{"compound": "YCl3", "space_group": "P63/m", "experiment": "YCl3 (C2/m): volume = 31.05 Å³/atom (diffraction)", "method": "PET-OMat-S+D3(BJ) (machine-learned potential)", "cell volume per atom [Å³/atom]": 23.3}
{"compound": "Hf2NbTa2C5", "space_group": "Imm2, No. 44", "method": "r2SCAN", "cell volume per atom [Å³/atom]": 11.6}
{"compound": "AlIn3P2AsSb", "space_group": "Pmm2", "method": "PBEsol", "cell volume per atom [Å³/atom]": 26.8}
{"compound": "GeC5", "space_group": "P3m1, No. 156", "method": "PBEsol", "cell volume per atom [Å³/atom]": 7.7}
{"compound": "Cd4Zn4Se3Te5", "space_group": "Pm, No. 6", "method": "PET-OMat-S (machine-learned potential)", "cell volume per atom [Å³/atom]": 30.4}
{"compound": "LiMnAs", "space_group": "P4/nmm, No. 129", "method": "PBEsol", "remark": "not the ground state", "cell volume per atom [Å³/atom]": 15.1}
{"compound": "face-centered cubic Pt", "experiment": "volume = 15.08 Å³/atom (diffraction)", "method": "PBE", "cell volume per atom [Å³/atom]": 15.6}
{"compound": "Nb2O5", "space_group": "P2_1/m, No. 11", "experiment": "Nb2O5 (C2/c): volume = 11.91 Å³/atom (diffraction)", "method": "PBE+D3(BJ)", "cell volume per atom [Å³/atom]": 12.9}
{"compound": "GaAl3As3Sb", "space_group": "Cm, No. 8", "method": "LDA", "cell volume per atom [Å³/atom]": 23.8}
{"compound": "rock-salt PbSe", "space_group": "Fm-3m, No. 225", "experiment": "volume = 28.71 Å³/atom (diffraction)", "method": "r2SCAN", "cell volume per atom [Å³/atom]": 29.5}
{"compound": "ZrSn2GeO8", "space_group": "I-4, No. 82", "method": "rigid-ion Morse (force field)", "cell volume per atom [Å³/atom]": 11.0}
{"compound": "tetragonal SrTiO3", "space_group": "I4/mcm, No. 140", "experiment": "volume = 11.84 Å³/atom (diffraction)", "method": "PBE", "cell volume per atom [Å³/atom]": 12.2}
{"compound": "CdSn5O6", "space_group": "Pm, No. 6", "method": "PBE+D3(BJ)", "cell volume per atom [Å³/atom]": 17.1}
{"compound": "Al4GaAs2Sb3", "space_group": "Cm, No. 8", "method": "PET-MAD-S 1.6 (machine-learned potential)", "cell volume per atom [Å³/atom]": 26.7}
{"compound": "Ta2NbCN2", "space_group": "Amm2, No. 38", "method": "r2SCAN", "cell volume per atom [Å³/atom]": 11.7}
{"compound": "GeI2", "space_group": "R-3m, No. 166", "experiment": "GeI2 (P-6m2): volume = 32.94 Å³/atom (diffraction)", "method": "rVV10", "cell volume per atom [Å³/atom]": 36.8}